According to mBEEF, wurtzite CdS in P63mc (-0.5% uniaxial strain along [1-100]) has a volume of 26 Å³/atom. Experimentally, unstrained CdS (P63mc) has a volume of 25.12 Å³/atom (diffraction).
According to r²SCAN+D3(BJ), HSF in P2₁2₁2₁ (remark: doubtful: it relaxed to a cell whose proportions differ from the given one's by over 8%) has a volume of 12 Å³/atom.
At the r²SCAN level, CsMg₄SbAs₂ in P4/mmm shows a volume of 29 Å³/atom.
According to PET-OMat-S (machine-learned potential), YCu₂Sn₂ in P4/nmm has a volume of 21 Å³/atom.